crystal, symmetry, system, theory, remark, result, lab value
La4AlGa3, Cm, -1% biaxial strain in the (001) plane, CHGNet 0.3.0 (machine-learned potential), doubtful: it relaxed to a cell whose proportions differ from the given one's by over 8%, strain-induced change in total energy 0.705 meV/atom; mean in-plane stress σ∥ (positive = tensile) -0.417 GPa, -
Ca2Pt2Ga, C2/m, -, r2SCAN, -, volume 21.1 Å3/atom, -
hexagonal ordered Ba₀.₅Ca₀.₅S, P6₃/mmc, -, N12, without LO-TO splitting, top zone-centre optical mode 308 cm⁻¹, -
tetragonal ordered GaP₀.₂₅As₀.₅Sb₀.₂₅, I4̄, uniaxial strain ∥ [110]: -2%, PBEsol, -, calculated band-gap energy 0.31 eV, -
hexagonal zirconium copper germanide (ZrCuGe), P6₃/mmc, -, HISS, -, K0 146 GPa, -
orthorhombic cobalt monoboride, Pnma, biaxially strained by +1.5% in the (010) plane, HSE06, -, volume 7.5 Å3/atom, unstrained CoB (Pnma): volume 7.86 Å³/atom (diffraction)
MgZn7S6O2, P3m1, -, PBEsol, -, static dielectric constant ε0 9.5, -
tetragonal Ca-Mg-Au compound CaMgAu₂, P4/mmm, -, HSE06, -, DOS within ~0.4 eV of EF 0.335 states/eV per atom, -
RbScTe2, R-3m, "+1% uniaxial strain along [1-100], other dimensions held", r2SCAN, without LO-TO splitting, top zone-centre optical mode 232 cm⁻¹, -
tetragonal Ti-W-Ru compound Ti₄WRu₃, I4/mmm, -, HSEsol, -, DOS within ~0.2 eV of EF 0.571 states/eV per atom, -
monoclinic I₂Cl, C2, -, PET-OMat-S+D3(BJ) (machine-learned potential), -, frequency of the highest optical mode at Γ in the computed cell 256.5 cm⁻¹, -
orthorhombic hafnium tin sulfide (HfSnS₄), Cmmm, -, MACE-MPA-0 (machine-learned potential), without LO-TO splitting, top zone-centre optical mode 362 cm⁻¹, -
orthorhombic Sc₂TaAsO₈, Cmmm, -, PBEsol, -, volume 11.1 Å3/atom, -
trigonal magnesium cadmium sulfide (MgCd₂S₃), P3m1, -, HSE06, -, calculated Eg (direct) 2.556 eV, -
monoclinic gallium orthoniobate, C2/m, biaxially strained by +0.75% in the (001) plane, PBEsol, -, static dielectric constant ε0 16.9, -
rhombohedral zirconium niobium carbide (ZrNb₃C₃), R3m, at p = 1.5 GPa, r2SCAN, "doubtful: the average over energy may be far from the value at the Fermi level itself, and can even change the other way", DOS within ~0.2 eV of EF 0.641 states/eV per atom, -
rhombohedral cesium rubidium rhodium fluoride (CsRb₂RhF₆), R3̄, -, r2SCAN, -, K0 31 GPa, -
monoclinic ordered FrK₂I₂Br₀.₅Cl₀.₅, Cm, -, PET-MAD-S 1.6 (machine-learned potential), -, K0 11 GPa, -
tetragonal copper mercury indium selenide (CuHg₂InSe₄), I4̄, biaxially strained by -0.5% in the (001) plane, PBEsol+D3, -, calculated band-gap energy 0.00 eV, -
L12-ordered Fe₃Pt, -, "biaxially strained by +3% in the (111) plane, cell otherwise fixed", MEAM (force field), -, strain-induced change in total energy 29.69 meV/atom; mean in-plane stress σ∥ (positive = tensile) 11.55 GPa, -
trigonal strontium tin selenide (Sr₂SnSe₃), P3̄m1, -, PBEsol on HSE06 bands with spin–orbit coupling, -, "300 K electron mobility averaged over x, y and z 67.33 cm2/V·s; μn (⊥ c, T = 300 K) 81.38 cm2/V·s; c-axis electron mobility μn (300 K) 39.21 cm2/V·s", -
LiNiBr4, I-4, -, r2SCAN, not the ground state, formation energy -0.92 eV per atom, -
tetragonal Au-Cu-In compound AuCuIn₄, P4/mmm, -, HSE06, -, formation energy -0.16 eV per atom, -
rhombohedral In₆AlAs₆Sb, R3m, in the In₆AlP₆Sb lattice, PBEsol, without LO-TO splitting, top zone-centre optical mode 375 cm⁻¹, -